Formula & Symmetry & Case & Functional & Volume [Å3/atom] & experimental value \\
\hline
ordered Cd₀.₂₅Hg₀.₂₅Zn₀.₅Se & No. 156 & 30% unlike-species pairs, P3m1 ordering & PET-OMAD-S (machine-learned potential) & 25.3 & - \\
HfGeTe₄ & No. 36 & - & rev-vdW-DF2 & 29.3 & volume 29.03 Å³/atom (290 K, diffraction) \\
LiZrNbCu & No. 25 & - & r2SCAN & 16.4 & - \\
AgCu₂Sn & No. 166 & - & PBEsol & 15.5 & - \\
LiMg2Zn & Fm-3m & - & PET-OMat-S (machine-learned potential) & 18.1 & - \\
InGaAlP₃ & No. 44 & - & PET-OMAD-S (machine-learned potential) & 21.9 & - \\
NaAgHgO₂ & No. 107 & - & PBEsol & 15.3 & - \\
ordered LiCaSb₀.₅As₀.₅ & No. 25 & - & PBE & 23.9 & - \\